Simulation summary

GGA-PBEsol gives phosphorus incorporated on the nitrogen sublattice (P_N) (next to 6 W) in CN₃Ta₂W₂ in P3m1 (1 in every 12 substituted) an a-axis lattice constant of 2.937 angstrom, a unit cell dimension c of 11.48 angstrom, an average bond length at the dopant site (6 nearest neighbors) of 2.311 angstrom and a change in average atomic volume of 2.759 %.
GGA-PBE gives the (110) surface of zinc-blende CdS in F-43m (12.5 Å film) a specific surface energy of 0.35 J/m2.
r²SCAN gives In2Ga4AsSb5 in Pm an a-axis lattice constant of 7.588 angstrom, a unit cell dimension b of 4.387 angstrom and a unit cell dimension c of 10.78 angstrom.
PBE+D3(BJ) predicts that a nanosheet of ordered W₀.₅Mo₀.₅SSe in Cm (number of layers: 2) has an E_vac − E_CBM of 4.03 eV.
optB88-vdW predicts that a sheet of HfSeTe in P3m1 (2 layers) has a N(E) within ~0.2 eV of EF of 0.207 states/eV per atom.
GGA-PBE gives tungsten diphosphide in C2/m a volume per atom of 14.8 Å³/atom. As measured, it has a volume of 14.60 Å³/atom (diffraction).
LDA predicts that a nanosheet of tungsten sulfide selenide in C2/m (layer count 1) has an IP of 5.64 eV.
LDA gives the O₄SnTi (1 0 0) surface in I4̄m2 (d_slab = 5.7 Å) an IP of 6.68 eV.
rev-vdW-DF2 gives a sheet of SnGeSe2 in Pmc21 (2 layers) an energy of cleavage of 0.54 J/m2.
GGA-PBE predicts that a (001) thin film of lanthanum monotelluride (about 10 Å thick, with yttrium in place of the outermost lanthanum) has an avg. NN distance rNN of 3.076 angstrom, a thickness between the outermost atoms of 6.761 angstrom and a nearest-neighbour separation between a substitutional atom and the host film of 2.886 angstrom.
rSCAN gives the α-gallia (0001) surface in R3̄c (d_slab = 9.0 Å) a calculated energy gap of 3.58 eV. In experiments on bulk Ga2O3 (α, corundum, R-3c), the band gap is 5.1 eV.
PW91 predicts that MgCd in Amm2 has a N(E) within ~0.4 eV of EF of 0.275 states/eV per atom.